Within DFT-PBEsol, Al3InO6 [R3] (+2.4% biaxial strain in the (0001) plane) is found to have an out-of-plane strain normal to (0001) of -1.467 %.

cubic GaN was studied in GW (G₀W₀@LDA), where its calculated bandgap energy equals 2.78 eV. In the lab, it shows a band gap of 3.23 eV (β, 300 K, direct).

Within PET-MAD-S 1.6 (machine-learned potential), α-Ca is found to have a cell volume per atom of 43.1 Å³/atom. In the lab, it shows a volume of 43.93 Å³/atom (298 K, diffraction).

Within DFT-PBEsol, C2Ge2Si3Ta [Cm] (remark: doubtful: it includes the strain energy of another functional's geometry) is found to have an E_f of 0.08 eV atom⁻¹.

Within MACE-MPA-0 (machine-learned potential), Ir2Mn5Mo [Amm2] (+1.6% biaxial strain in the (010) plane) is found to have an energy difference ΔE with respect to the unstrained lattice of 4.663 meV/atom and a mean in-plane stress σ∥ (positive = tensile) of 3.467 GPa.

WMo2 [P-3m1] (+2.4% uniaxial strain along [0001]) was studied in DFT (LDA), where its density of electronic states g(E) within roughly 0.2 eV on either side of the Fermi level equals 0.542 states/eV per atom and its mean carrier speed at the Fermi energy equals 7.753 10⁵ m/s.

BaO6SrTi2 [Fm-3m] was studied in DFT-PBE, where its calculated bandgap energy equals 1.79 eV. As measured, BaO6SrTi2 (alloy, Pm-3m) has a band gap of 3.46 eV (film, optical absorption edge).

Within DFT-PBE, As3CaLi3Mn [R-3] is found to have a cell volume per atom of 20.1 Å³/atom.

Within PBE0@PBE, GeO8Si3 [C2/m] (+3% biaxial strain in the (100) plane) is found to have a calculated bandgap energy of 5.67 eV.

Within PBE0@PBE, AlAs6Ga5 [R3] is found to have a calculated Eg^dir of 1.703 eV.

Within DFT-PBE, Al2GaN4Y [P-42m] is found to have a cell volume per atom of 12.7 Å³/atom.

Hf3CrN4 [C2/m] was studied in DFT-PBE, where its magnetic moment per atom equals 0.10 μB/atom.

Within DFT-PBE, Ge5Si [P3m1] (+0.75% biaxial strain in the (11-20) plane) (remark: without LO-TO splitting) is found to have a highest Γ-point phonon frequency of 375 cm⁻¹.

hexagonal GeSb4Te7 was studied in HSE06@PBE (remark: doubtful: the step to a band edge, which was taken from another method's bands, may not hold here), where its calculated bandgap energy equals 0.24 eV. When GeSb4Te7 (amorphous) is measured, the optical gap is 0.5 eV (film, optical transmission).

Nb2O9Pb3Zr [P4/mmm] (+2% biaxial strain in the (001) plane) was studied in DFT (r2SCAN), where its out-of-plane strain normal to (001) equals -1.202 %.

Within optB88-vdW, Ge3HfN8SiSn [Pm] is found to have a cell volume per atom of 13.6 Å³/atom.

C2GePb3 [Pm] was studied in DFT-PBE, where its volumetric mass density equals 8.449 g/cc, its average nearest-neighbor distance ⟨dNN⟩ equals 2.398 Å, its lattice parameter a equals 7.177 Å, its b lattice parameter equals 3.958 Å, its unit-cell edge length c equals 9.939 Å and its cell angle beta (conventional cell) equals 90.15 deg.

Within PBE+SOC, PbSnSSe [R3m] (-1.6% biaxial strain in the (0001) plane) is found to have an energy difference ΔE with respect to the unstrained lattice of 3.254 meV/atom and a mean in-plane stress σ∥ (positive = tensile) of -1.218 GPa.

Within DFT-PBEsol, Cd3O8Pb5 [Imm2] is found to have an E_f of -0.98 eV atom⁻¹.

Within MACE-MPA-0 (machine-learned potential), CrLiS2 [C2/m] (+0.5% uniaxial strain along [001]) is found to have an energy difference ΔE with respect to the unstrained lattice of 0.131 meV/atom and an axial stress under uniaxial loading (tensile positive) of 0.515 GPa.

HfTa2WC4 [R3m] was studied in r2SCAN+rVV10 (remark: doubtful: it includes the strain energy of another functional's geometry), where its E_f equals -0.64 eV atom⁻¹.

A sheet of Pb2SSe was studied in vdW-DF-cx (remark: doubtful), where its electron affinity equals 3.03 eV.

A freestanding sheet of Hf3S8Sn was studied in hybrid DFT (HSE06), where its calculated Eg^dir equals 0.966 eV.

AgCu5Sn2 [Pmm2] (-1.6% biaxial strain in the (001) plane) was studied in DFT (r2SCAN), where its lattice parameter a equals 4.260 Å, its volumetric mass density equals 9.312 g/cc, its average nearest-neighbor distance ⟨dNN⟩ equals 2.637 Å and its out-of-plane strain normal to (001) equals 2.342 %.